{"compound": "LiInPb₂O₆", "space_group": "Pmm2", "method": "PBEsol", "atomic volume [Å^3/atom]": 15.0}
{"compound": "ordered Mg₀.₂₅Zn₀.₇₅O", "space_group": "P3m1", "method": "HSE06@PBE", "calculated energy gap [eV]": 2.80, "expt.": "Mg0.25Zn0.75O (alloy, wurtzite, P63mc): band gap = 3.8 eV (film, 300 K, optical absorption)"}
{"compound": "ordered Cd₀.₅Hg₀.₅Te₀.₈₇₅Se₀.₁₂₅", "space_group": "P3m1", "system": "+2.4% isotropic strain within the (101̄0) plane", "method": "Stillinger-Weber (force field)", "total energy per atom referenced to zero strain [meV atom⁻¹]": 8.332, "avg. in-plane stress (+ = tension) [GPa]": 1.665}
{"compound": "ordered Ga₁.₅Al₀.₅O₃", "space_group": "Cm", "system": "+1% biaxial (100) strain at constant perpendicular cell length", "method": "PBE+SOC", "electron effective mass m* [mₑ]": 0.25}
{"compound": "GaN", "space_group": "P63/mmc", "method": "PBE", "calculated energy gap [eV]": 1.08, "expt.": "GaN (hexagonal): band gap = 3.4 eV (298 K, direct, approximate)"}
{"compound": "Cd3HgZn2Te6", "space_group": "P3m1", "system": "at 4.5 GPa", "method": "SCAN", "hole effective mass mh* harmonically averaged over directions [mₑ]": 0.173}
{"compound": "CdZnTe2", "space_group": "P3m1", "method": "HSE06", "calculated direct gap Eg,dir [eV]": 1.544}
{"compound": "Hg2SSe", "space_group": "Cm", "method": "PBEsol", "shortest bond length from Se to its first coordination sphere [Å]": 2.640, "longest Se–X distance (X = first-shell neighbor) [Å]": 2.663}